Simulation summary

formula  space group  case  experiment  theory  remark  atomic volume [Å^3/atom]
O2 Se1 Sr1 Ti1  Pmm2, orthorhombic  -  -  DFT (LDA)  doubtful  16.7
ordered RuGe₀.₇₅Si₀.₂₅  R3, rhombohedral  +2% (0001) biaxial strain  -  DFT (r2SCAN)  -  14.4
Ag1 Al2 Cu1  P6̄m2, hexagonal  -  -  DFT (LDA)  -  14.4
Cu1 Ir1  Pm3̄m, cubic  -  -  SevenNet-l3i5 (machine-learned potential)  -  13.2
Ga1 In1 O6 Zn3  R3m, rhombohedral  -  -  r²SCAN+D3(BJ)  -  11.6
wurtz-stannite Li₂CdSnS₄  -  +3.6% (001) biaxial strain  unstrained Li2CdSnS4 (Pmn21): volume 22.48 Å³/atom (296 K, diffraction)  DFT (r2SCAN)  -  23.9
Cd1 Pb1 Te2  P3m1, trigonal  -  -  DFT (LDA)  -  38.4
cubic Laves phase CaPd₂  -  -  -  DFT-PBE  -  19.3
In2AsSb  P-4m2  -  -  DFT-PBEsol  -  24.6
Fe2 Si5  P4/mmm, tetragonal  -  -  PET-OMAD-S (machine-learned potential)  -  12.9
O3 Pb1 Si1  Pm3̄m, cubic  -0.8% (111) biaxial strain  unstrained O3 Pb1 Si1 (P2/c): volume 14.79 Å³/atom (diffraction)  DFT-PBE  -  10.4
Al1 O4 Sc1 Zn1  R3m, rhombohedral  -  -  DFT-PBEsol  -  10.7
Al1 O8 V1 Zn4  P2/m, monoclinic  -  -  RPBE  -  10.8
Sb2Se2Te  R3m  -2% biaxial strain in the (0001) plane  unstrained Sb2Se2Te (R3m): volume 28.79 Å³/atom (diffraction)  PBE+D3(BJ)  -  27.3
Cl1 N1 Sr2  R3̄m, rhombohedral  +1% (0001) biaxial strain  unstrained Cl1 N1 Sr2 (R-3m): volume 22.81 Å³/atom (diffraction)  CHGNet 0.3.0+D3(BJ) (machine-learned potential)  -  22.8
fluorite-type PtAl2  Fm-3m  -1% biaxial strain in the (001) plane  unstrained PtAl2 (Fm-3m): volume 17.20 Å³/atom (diffraction)  MEAM (force field)  -  18.7
Ge2 Ni1 Pt1 Zr2  P4̄m2, tetragonal  -  -  DFT-PBEsol  -  17.9
anhydrite (CaSO₄)  -  +1% (100) biaxial strain  unstrained CaSO4 (Cmcm): volume 12.72 Å³/atom (diffraction)  optB88-vdW  -  13.0
ordered Ga₀.₅Al₀.₅Sb  Cm, monoclinic  -  -  MACE-MPA-0 (machine-learned potential)  -  29.8
Hg2STe  P3m1  -  -  DFT (r2SCAN)  -  30.8
I2 S1 Sb2 Se1  Pmn2₁, orthorhombic  -  -  SevenNet-0+D3(BJ) (machine-learned potential)  -  30.1
ordered W₀.₅Mo₀.₅  Pmm2, orthorhombic  +1.2% [010] uniaxial strain  -  PET-OMAD-S (machine-learned potential)  -  15.6
InGaP2  P3m1  -4.5% biaxial strain in the (0001) plane  -  GFN1-xTB (tight binding)  -  22.6
Ni1 W1  Pmm2, orthorhombic  -  -  DFT-PBEsol  -  13.1